DFT results

Q: What does GGA-PBE give for MoW2Si6 (space group C222) (uniaxial strain ε = +1% along [001])?
A: The atomic volume is 13.7 Å³/atom.

Q: What does GGA-PBEsol give for Cd4IrSr (space group Pmma) ((001) in-plane biaxial strain of +3%)?
A: The atomic volume is 23.7 Å³/atom.

Q: What does GGA-PBEsol give for wurtzite ZnO (space group P63mc) (+1.5% biaxial strain in the (0001) plane)?
A: The atomic volume is 12.0 Å³/atom.
Measurements on unstrained ZnO (P63mc) find a volume of 11.90 Å³/atom (293 K, diffraction).

Task: estimate the PET-OMat-S+D3(BJ) (machine-learned potential) result for GaTlSeTe (space group P-6m2).
Answer: atomic volume 29.7 Å³/atom

Q: What does GGA-PBEsol give for InAu (space group Pm-3m)?
A: The atomic volume is 20.1 Å³/atom.

Q: What does PBE+U give for WSO6 (space group P4mm)?
A: The atomic volume is 12.9 Å³/atom.

Task: estimate the PET-OMAD-S (machine-learned potential) result for In2BP2As (space group Imm2).
Answer: atomic volume 20.8 Å³/atom

Q: What does SevenNet-0 (machine-learned potential) give for TaGeSi (space group I4mm)?
A: The atomic volume is 15.9 Å³/atom.

Task: estimate the GGA-PBE result for TaBe12 (space group I4/mmm).
Answer: atomic volume 8.6 Å³/atom

Task: estimate the PET-OMAD-S (machine-learned potential) result for ordered Ba0.5Sr0.5Si2 (space group P2/m).
Answer: atomic volume 23.7 Å³/atom

Q: What does LDA give for ordered Mg0.2Zn0.8O (space group R3m)?
A: The atomic volume is 11.4 Å³/atom.

Q: What does CHGNet 0.3.0 (machine-learned potential) give for BaFCl (space group P4/nmm)?
A: The atomic volume is 24.3 Å³/atom.
In experiments on it, the volume is 23.56 Å³/atom (diffraction).

Task: estimate the r²SCAN result for TaHfSi2 (space group P4/mmm).
Answer: atomic volume 17.9 Å³/atom

Task: estimate the optB88-vdW result for NiPt2Pd (space group Pmmm).
Answer: atomic volume 14.5 Å³/atom

Q: What does PBEsol+D3(BJ) give for Be2CaCS (space group P3m1)?
A: The atomic volume is 12.2 Å³/atom.

Q: What does MACE-MPA-0 (machine-learned potential) give for Ni5CoIr2Si8 (space group Pm)?
A: The atomic volume is 12.7 Å³/atom.

Task: estimate the SevenNet-l3i5 (machine-learned potential) result for MnCuAs (space group Pmm2) ((001) in-plane biaxial strain of +0.5%).
Answer: atomic volume 14.4 Å³/atom

Q: What does r2SCAN+SOC give for InTe (space group I4/mcm)?
A: The atomic volume is 33.3 Å³/atom.
In experiments on InTe (Fm-3m), the volume is 29.22 Å³/atom (diffraction).

Q: What does GGA-PBEsol give for NbNi9Ga2 (space group P4/mmm) (+2% biaxial strain in the (001) plane)?
A: The atomic volume is 11.4 Å³/atom.

Task: estimate the MACE-MPA-0 (machine-learned potential) result for La4Zr3O12 (space group R-3) (+0.5% biaxial strain in the (0001) plane).
Answer: atomic volume 14.2 Å³/atom

Task: estimate the rVV10 result for ZrWS2Te2 (space group P-6m2) ((0001) in-plane biaxial strain of +0.5%).
Answer: atomic volume 24.7 Å³/atom

Task: estimate the GGA-PBEsol result for PtNiGe2 (space group Pmc21) (-2% uniaxial strain along [001]).
Answer: atomic volume 14.6 Å³/atom

Task: estimate the SevenNet-l3i5 (machine-learned potential) result for GaAl2N3 (space group P3m1).
Answer: atomic volume 11.0 Å³/atom

Task: estimate the PET-OMat-S (machine-learned potential) result for Ag6InSn (space group P4/mmm) (+3% biaxial strain in the (001) plane).
Answer: atomic volume 19.4 Å³/atom